Calculated properties

formula  space group  system  functional  remark  result  experiment
tantalum chromium carbide Ta2CrC3  Immm  +2% biaxial strain parallel to (001), zero out-of-plane strain  PBEsol  -  magnetization M 0.36 μB/atom  -
zirconium molybdenum ruthenium silicide Zr2MoRu3Si3  Amm2  +1.5% biaxial strain parallel to (001)  r2SCAN  -  density of electronic states g(E) within roughly 0.2 eV on either side of the Fermi level 0.581 states/eV per atom; elastic strain energy 7.530 meV atom⁻¹; average of the two in-plane principal stresses (tension taken as positive) 5.127 GPa  -
Pd3Au5 intermetallic  P4mm  -  PET-OMat-S (machine-learned potential)  -  Hill-averaged shear modulus G_H 26.02 GPa; Hill-averaged Young's modulus 73.78 GPa; second-order elastic constant C11 179.5 GPa; second-order elastic constant C12 120.8 GPa; second-order elastic constant C13 144.8 GPa; second-order elastic constant C33 165.4 GPa  -
copper gold oxide CuAuO2  P-3m1  -  MACE-MPA-0 (machine-learned potential)  -  second-order elastic constant C11 185.7 GPa; second-order elastic constant C12 118.6 GPa; second-order elastic constant C13 46.31 GPa; second-order elastic constant C33 69.23 GPa; second-order elastic constant C44 -37.02 GPa  -
La3Ni8Sn4 intermetallic  P6_3mc  -  PBE  -  magnetization M 0.00 μB/atom  -
In8Te2Se5S  -  sheet  PBE+D3(BJ)  -  electron affinity χ 4.32 eV  -
cobalt palladium nickel silicide CoPdNiSi6  P3m1  -  r2SCAN  -  density of electronic states g(E) within roughly 0.2 eV on either side of the Fermi level 0.168 states/eV per atom  -
TaVO5  I4mm  -  PBE  -  atomic volume 17.2 Å³ per atom  TaVO5 (Pnma): volume 16.19 Å³/atom (diffraction)
tin platinum selenide SnPtSe4  -  sheet, uniaxial strain of -1.2% in the sheet plane, transverse to the shortest primitive vector  PBE  -  softest optical mode frequency at q = 0 (negative if unstable) 77.70 cm⁻¹  -
magnesium zinc oxide MgZn7O8  Cm  [100] axis strained by +3%, remaining dimensions unchanged  PBEsol  -  direction-averaged hole mass m_h (harmonic mean) 0.495 m0; elastic strain energy 6.379 meV atom⁻¹; uniaxial stress σ (positive in tension) 6.063 GPa  -
cubic CsPbBr3  Pm-3m  -  PET-OMAD-S (machine-learned potential)  -  atomic volume 40.5 Å³ per atom  volume 40.45 Å³/atom (diffraction)
Al2PAs  R3m  [0001] axis strained by +3%, remaining dimensions unchanged  PET-MAD-S 1.6+D3(BJ) (machine-learned potential)  -  elastic strain energy 8.862 meV atom⁻¹; uniaxial stress σ (positive in tension) 4.332 GPa  -
indium(III) arsenide  P6_3/mmc  -  PBE+D3(BJ)  -  softest optical mode frequency at q = 0 (negative if unstable) 76.36 cm⁻¹  -
hexagonal-diamond germanium  -  -0.75% biaxial strain parallel to (0001)  PBEsol  -  atomic volume 22.7 Å³ per atom  unstrained Ge (Fd-3m): volume 22.63 Å³/atom (298 K, diffraction)
Ni2NH  P-4m2  -  PBE  doubtful  density of electronic states g(E) within roughly 0.2 eV on either side of the Fermi level 0.223 states/eV per atom  -
magnesium zinc oxide MgZnO2  P3m1  +1.2% biaxial strain parallel to (0001)  HSE06@PBE  -  computed band gap E_g 3.44 eV  Mg0.5Zn0.5O (alloy): band gap 4.5 eV (film)
rock-salt ZrN  Fm-3m  -  PBE  without LO-TO splitting  highest-frequency Γ mode without LO–TO splitting 476 cm⁻¹  -
rhombohedral tungsten disulphide  -  external pressure of 0.5 GPa  optB88-vdW  -  atomic volume 18.2 Å³ per atom  WS2 (R3m) at ambient pressure: volume 17.74 Å³/atom (diffraction)
calomel (dimercury dichloride)  -  keeping the HgBr lattice  LDA  -  computed band gap E_g 2.31 eV  unstrained HgCl (I4/mmm): band gap 3.5 eV
barium lead titanium oxide BaPbTi2O6  Pmm2  +1.6% biaxial strain parallel to (010)  PBEsol  -  unit-cell edge length a 3.997 Å; lattice parameter b 7.774 Å; c lattice constant 4.156 Å; theoretical density 6.896 g/cm³; avg. NN distance r_NN 2.039 Å; min. Pb–1NN distance 2.501 Å  -
Ta4Nb3C7  R-3m  -  PBE  -  atomic volume 11.2 Å³ per atom  -
tin germanide SnGe  Pmma  -  rSCAN  -  computed band gap E_g 0.00 eV  -
Zn2SSe  Cm  -  LDA  doubtful: it includes the strain energy of another functional's geometry  ΔH_f -0.75 eV atom⁻¹  -
HfZr3O8  P-4m2  +1.6% biaxial strain in the (001) plane, other dimensions held  r2SCAN  -  CBM effective mass 0.88 m0  -
lanthanum titanium trioxide  Pm-3m  keeping the LaCoO3 lattice  PBEsol  -  density of electronic states g(E) within roughly 0.2 eV on either side of the Fermi level 0.359 states/eV per atom  -
HgZn3S3Te  Cm  -0.75% [001] uniaxial strain  PBEsol  -  atomic volume 22.5 Å³ per atom  -
WMoS2Se2  P-6m2  -  PBE+D3(BJ)  -  bulk elastic modulus 60 GPa  -
RuSi2  I4/mmm  -  PBEsol  -  theoretical density 6.693 g/cm³; avg. NN distance r_NN 2.500 Å; unit-cell edge length a 3.215 Å; c lattice constant 7.548 Å; average of the 14 shortest interatomic distances from the Si site 2.764 Å  -
SiSn  Cm  +0.75% biaxial strain parallel to (001)  PBEsol  -  atomic volume 26.8 Å³ per atom  -
In4Ga2PSb5  P3m1  -  optB86b-vdW  -  atomic volume 31.8 Å³ per atom  -
SnSi6C7  R3m  +3% biaxial strain parallel to (0001)  PBEsol  -  computed band gap E_g 0.86 eV  -
Cd4SSe2Te  P3m1  -  r2SCAN  -  computed band gap E_g 0.48 eV  -